NH4(C2HO4)(C2H2O4)·2H2O (P-1): calculated and measured properties

### Band gap
| source | value | notes |
|---|---|---|
| r2SCAN+rVV10 | 3.66 eV | calculated |
| DSH | 7.88 eV | calculated |
| HSE06 hybrid DFT | 4.98 eV | calculated |
| rev-vdW-DF2 | 3.18 eV | calculated |
| HSE06+D3(BJ) | 4.86 eV | calculated |
| rVV10 | 3.14 eV | calculated |
| r2SCAN+D3(BJ) | 3.54 eV | calculated |
| optB86b-vdW | 3.15 eV | calculated |
| experiment | 4.01 eV | optical gap |

### Volume
| source | value | notes |
|---|---|---|
| CHGNet 0.3.0+D3(BJ) (machine-learned potential) | 8.473 Å³/atom | calculated |
| r2SCAN+rVV10 | 8.35 Å³/atom | calculated |
| rVV10 | 8.749 Å³/atom | calculated |
| experiment | 8.80 Å³/atom | 100 K, diffraction |
| experiment | 9.01 Å³/atom | 298 K, diffraction |